We ran r2SCAN+rVV10 on CsKTl2Cl8 [I-4] and found that its m_e* in the ab plane is 0.81 mₑ and its conduction-band effective mass along c is 0.97 mₑ.
We ran r2SCAN on dysprosium nickel borocarbide [I4/mmm] and found that its CIELAB lightness is 76, its a* coordinate in CIELAB color space is 3, its b* is -2 and its C* is 4.
When K4TlF5 [Immm] is calculated with r2SCAN, the splitting of the top two valence bands is 2.12 eV.
We ran r2SCAN+rVV10 on Au2CdAt4 [I-42m] and found that its mean atomic volume is 38.0 Å^3/atom.
We ran r2SCAN on Pt4Ag2Au5 [P-1] and found that its mean Bader atomic volume of platinum is 17.0 Å3, its mean Bader atomic volume of silver is 14.5 Å3 and its mean Bader atomic volume of gold is 17.0 Å3.
We ran r2SCAN on CsTlSbF5 [Cmcm] and found that its Cs 5p PDOS per atom integrated over occupied states is 5.9, its Cs 5p-band center vs. VBM (occupied states) is -6.36 eV, its Tl 6s PDOS per atom integrated over occupied states is 1.9, its Tl 6s-band center vs. VBM (occupied states) is -2.57 eV, its Tl 6p PDOS per atom integrated over occupied states is 0.4 and its Tl 6p-band center vs. VBM (occupied states) is -3.27 eV.
When 12R-Cs2NaFeF6 is calculated with r2SCAN+U, the C11 is 65.2 GPa, the C12 is 25.6 GPa, the C13 is 24.3 GPa, the C33 is 69.8 GPa, the C44 is 18.3 GPa and the C14 is -2.4 GPa.
We ran r2SCAN on NaB15 [I212121] and found that its EFG V_zz (Na) is 1.10 ×10²¹ V/m², its Na-site field-gradient asymmetry parameter is 0.52, its magnitude of e²qQ/h at the Na site is 2.78 MHz and its highest nuclear quadrupole resonance frequency of sodium is 1.45 MHz.
We ran r2SCAN on CaNpF6 [Fm-3m] and found that its mean atomic volume is 21.6 Å^3/atom.
When Mg2ZnBi2 [Ibam] is calculated with r2SCAN+rVV10, the magnitude of e²qQ/h at the Zn site is 2.89 MHz, the highest nuclear quadrupole resonance frequency of zinc is 0.855 MHz, the EFG V_zz (Bi) is 28.7 ×10²¹ V/m², the Bi-site field-gradient asymmetry parameter is 0.32, the magnitude of e²qQ/h at the Bi site is 293 MHz and the highest nuclear quadrupole resonance frequency of bismuth is 48.4 MHz.
We ran r2SCAN on TbNi2B2 [C2/c] and found that its R(450 nm) is 44 %, its R(550 nm) is 52 %, its R(633 nm) is 50 % and its R(650 nm) is 52 %.
We ran r2SCAN+rVV10 on Ca2Sc2Sb2P [I4/mmm] and found that its ρ × λ (worst axis) is 134 ×10⁻¹⁶ Ω m².
When Ca2LaTaN4 [Pmn2_1] is calculated with r2SCAN shifted to the HSE06 gap, the photon energy at which the direct absorption coefficient reaches 1 μm⁻¹ is 3.52 eV, the computed absorption edge offset above E_g is 0.32 eV, the photon energy at which the direct absorption coefficient reaches 10 μm⁻¹ is 3.87 eV, the direct contribution to the absorption coefficient at 589 nm is 0.00 per μm and the theoretical maximum power conversion efficiency of a 0.5 μm thick solar cell from direct absorption is 1.2 %.
We ran r2SCAN on RbPbNpO6 [Imma] and found that its Rb 4p PDOS per atom integrated over occupied states is 6.0, its Rb 4p-band center vs. VBM (occupied states) is -9.35 eV, its Pb 6s PDOS per atom integrated over occupied states is 1.0, its Pb 6s-band center vs. VBM (occupied states) is -6.87 eV, its Pb 6p PDOS per atom integrated over occupied states is 0.8 and its Pb 6p-band center vs. VBM (occupied states) is -3.46 eV.
When MnPtF6 [R-3] is calculated with r2SCAN+U, the modulus of the Mn atomic spin moment with SO coupling is 4.20 Bohr magnetons.
We ran r2SCAN+U on CaTiF5 [P2_1/c] and found that its net magnetization is 0.14 μB/atom.
When the 119Sn Mössbauer spectrum of Ca2AgAu4Sn3 [P-4m2] is calculated with r2SCAN, the average Mössbauer isomer shift (IS) referenced to CaSnO3 or SnO2 is 1.83 mm/s.
We ran HSE06 on Ac2TeSF2 [P-3m1] and found that its computed direct gap E_g^dir is 2.33 eV, its computed E_g (with SOC) is 2.02 eV and its computed minimum direct band gap with spin-orbit coupling is 2.02 eV.
When CuZrI6 [C2] is calculated with r2SCAN+U+rVV10, the Néel temperature is 13 K, the mean-field critical temperature is 18 K, the Weiss constant θ is -7.1 K, the energy width of the spin-wave spectrum is 12 meV, the maximum magnon velocity is 6.1 km s⁻¹ and the lowest spin-wave speed c_min is 3.3 km s⁻¹.
When Zr3Ni6Zn2 [Im-3m] is calculated with r2SCAN, the Zr 4d PDOS per atom integrated over occupied states is 3.2, the E_F-referenced center of mass of the occupied Zr 4d partial DOS is -2.37 eV, the Ni 3d PDOS per atom integrated over occupied states is 8.9, the E_F-referenced center of mass of the occupied Ni 3d partial DOS is -2.24 eV, the Zn 3d PDOS per atom integrated over occupied states is 9.9 and the E_F-referenced center of mass of the occupied Zn 3d partial DOS is -7.43 eV.
When In3GaBi [P2_1/m] is calculated with r2SCAN+rVV10, the C11 is 47.3 GPa, the C12 is 30.3 GPa, the C13 is 36.8 GPa, the C22 is 51.8 GPa, the C23 is 33.5 GPa and the C33 is 53.1 GPa.
We ran r2SCAN on Ni4Pt5 [P1] and found that its G is 81.9 GPa, its tensile modulus is 219 GPa, its Poisson's ratio (μ) is 0.34, its density is 16.5 g/cm^3, its bulk modulus −V(∂P/∂V) is 222 GPa and its A_U is 0.65.
When TaNbRuPt [Pmmm] is calculated with r2SCAN, the mean atoms-in-molecules (AIM) charge on Ta is 1.16 e, the mean atoms-in-molecules (AIM) charge on Nb is 1.10 e, the mean atoms-in-molecules (AIM) charge on Ru is -0.75 e and the mean atoms-in-molecules (AIM) charge on Pt is -1.52 e.
When RbHg2GaF8 [P-1] is calculated with r2SCAN, the mean atomic volume is 14.8 Å^3/atom.
When Sc4Ga3Sn [Pmm2] is calculated with r2SCAN, the R(450 nm) is 43 %, the R(550 nm) is 45 %, the R(633 nm) is 48 % and the R(650 nm) is 48 %.
When Mg5PdCu4 [P4/mmm] is calculated with r2SCAN, the Pd 4d projected DOS at the Fermi level (states/eV per Pd atom) is 0.17 and the Cu 3d projected DOS at the Fermi level (states/eV per Cu atom) is 0.058.
We ran r2SCAN+rVV10 shifted to the HSE06 gap on Tl2SnClF5 [I4mm] and found that its long-wavelength limit of the optical refractive index n_∞ is 1.77, its optical dielectric constant is 3.14, its index of refraction n for 589 nm light is 1.81, its long-wavelength Δn is 0.002, its Δn(589 nm) is 0.002 and its Abbe value is 34.
We ran r2SCAN on MnPd2Te3 [C2/m] and found that its Te 5p PDOS per atom integrated over occupied states is 4.3 and its E_F-referenced center of mass of the occupied Te 5p partial DOS is -3.29 eV.
When YCo3 [Cmcm] is calculated with r2SCAN, the mean atomic volume is 14.7 Å^3/atom. Measurements on YCo3 (R-3m) find a volume of 14.79 Å³/atom (diffraction).
When TiTaSe [P4/nmm] is calculated with r2SCAN+rVV10, the ε_1 at 633 nm is 6.8 and the imaginary part of the dielectric function at 633 nm is 13.
We ran r2SCAN on TbFe5P3 [Pnma] and found that its mean atomic volume is 13.3 Å^3/atom.
When CaCuGe [P63/mmc] is calculated with r2SCAN, the CIELAB lightness is 81, the a* coordinate in CIELAB color space is -9, the b* is 2 and the C* is 10.